Computed values

## Cu5Y3 in Cmcm, No. 63
r²SCAN results
atomic volume: 19 Å³/atom

## PuAgKBr5 in C2/c, No. 15
r2SCAN+U results
atomic volume: 37 Å³/atom

## MnHg2CsBr8 in P-1, No. 2
r2SCAN+U+rVV10 results
atomic volume: 31 Å³/atom

## SrSc4Cu5 in P4/mmm
r²SCAN results
atomic volume: 18 Å³/atom

## RuNiScY in F-43m, No. 216
r²SCAN results
atomic volume: 18 Å³/atom

## ZnPtZr in Pnma, No. 62
r²SCAN results
atomic volume: 17 Å³/atom

## Cu4Pd7Fe in P-3m1, No. 164
r²SCAN results
atomic volume: 14 Å³/atom

## SnAlMg6 in Amm2, No. 38
r²SCAN results
atomic volume: 22 Å³/atom

## RhCaAs2 in Cmcm, No. 63
r²SCAN results
atomic volume: 20 Å³/atom

## PdCaCsF6 in Imma, No. 74
r²SCAN results
atomic volume: 17 Å³/atom

## LaCu4Al in P-6m2
r²SCAN results
atomic volume: 16 Å³/atom

## InNi2La5 in I4/mcm, No. 140
r²SCAN results
atomic volume: 28 Å³/atom

## U3HgRb2S8 in Cm, No. 8
r2SCAN+rVV10 results
atomic volume: 31 Å³/atom

## AlBa2SiP in P2_1/m, No. 11
r2SCAN+rVV10 results
atomic volume: 32 Å³/atom

## CdPd2Dy2 in P4/mbm, No. 127
r²SCAN results
atomic volume: 22 Å³/atom

## C6H6CdN4O4 in P-1, No. 2
r2SCAN+rVV10 results
atomic volume: 10 Å³/atom
measured: volume 10.62 Å³/atom (223 K, diffraction)

## La3AlTe6 in Cmc21
r2SCAN+rVV10 results
atomic volume: 36 Å³/atom

## ZnAu2La in Cmcm, No. 63
r²SCAN results
atomic volume: 22 Å³/atom

## NbMnTl6S8 in P-43m, No. 215
r2SCAN+rVV10 results
atomic volume: 27 Å³/atom

## Mo5Hg2O16 in P2/c, No. 13
r²SCAN results
atomic volume: 15 Å³/atom

## K2NaCoC6N6 in P2_1/c, No. 14
r²SCAN results
atomic volume: 17 Å³/atom
measured: volume 17.07 Å³/atom (296 K, diffraction)

## AlGa3Y2 in Cm, No. 8
r²SCAN results
atomic volume: 20 Å³/atom

## P2N6H10S in P2_1/c, No. 14
r2SCAN+rVV10 results
atomic volume: 9 Å³/atom

## Sn3ZnAu4Ba2 in P-4m2, No. 115
r²SCAN results
atomic volume: 25 Å³/atom

## CuPt2Co in Pmmm, No. 47
r²SCAN results
atomic volume: 13 Å³/atom

## Ti2NiO5 in C2/c, No. 15
r2SCAN+U results
atomic volume: 10 Å³/atom

## InNi4Se8 in F-43m, No. 216
r²SCAN results
atomic volume: 21 Å³/atom

## CuBiNaBr5 in C2/c, No. 15
r2SCAN+rVV10 results
atomic volume: 31 Å³/atom

## C11H11I2N5O4 in C2/c, No. 15
r2SCAN+rVV10 results
atomic volume: 11 Å³/atom

## C12H11CuIN3O in P-1
r2SCAN+rVV10 results
atomic volume: 11 Å³/atom

## La2Sc2Ge2H in I4/mmm
r²SCAN results
atomic volume: 22 Å³/atom

## SnCs4SiSe6 in Cm, No. 8
r2SCAN+rVV10 results
atomic volume: 38 Å³/atom